How well do first-principles methods describe Th2Ag (I4/mcm)?

Band gap. Measurements give 0 eV (a metal, no gap). Calculations give 0.00 eV with DFT (LDA), 0.00 eV with DFT-r2SCAN, 0.00 eV with DFT-PBEsol, 0.00 eV with BLYP, 0.00 eV with optB88-vdW, 0.00 eV with r2SCAN+rVV10, 0.00 eV with r2SCAN+SOC, 0.00 eV with DFT-PBE and 0.00 eV with r2SCAN+D3(BJ)-ATM.

Volume. Experiment gives 28.06 Å³/atom (diffraction). Calculations give 27.91 Å³/atom with PET-MAD-S 1.6 (machine-learned potential), 27.53 Å³/atom with r2SCAN+rVV10, 26.77 Å³/atom with DFT-PBEsol, 28.27 Å³/atom with PET-OMat-S (machine-learned potential), 28.04 Å³/atom with DFT-r2SCAN, 28.11 Å³/atom with optB88-vdW, 28.27 Å³/atom with SevenNet-0 (machine-learned potential), 28.31 Å³/atom with SevenNet-l3i5 (machine-learned potential), 27.65 Å³/atom with r2SCAN+D3(BJ)-ATM and 28.17 Å³/atom with DFT-PBE.

Lattice constant c. In the lab it is 5.84 Å (CuAl2 type), 5.844 Å (diffraction) and 5.854 Å (C16). Calculations give 5.809 Å with DFT-r2SCAN.

Lattice constant a. Measurements give 7.56 Å (CuAl2 type), 7.581 Å (C16) and 7.591 Å (diffraction). Calculations give 7.61 Å with DFT-r2SCAN.

Superconducting temperature. In the lab it is 2.26 K. Calculations give 3.1 K with anisotropic Eliashberg theory in PBEsol, 3.1 K with isotropic Eliashberg theory in PBEsol, 3.9 K with anisotropic Eliashberg theory in r2SCAN and 3.9 K with isotropic Eliashberg theory in r2SCAN.